Calculated properties

| Formula | Symmetry | Functional | Average volume per atom [Å3/atom] | experimental value |
|---|---|---|---|---|
| γ-CsPbI3 | Pnma | r2SCAN+rVV10 | 44.4 | volume 47.46 Å³/atom (295 K, diffraction) |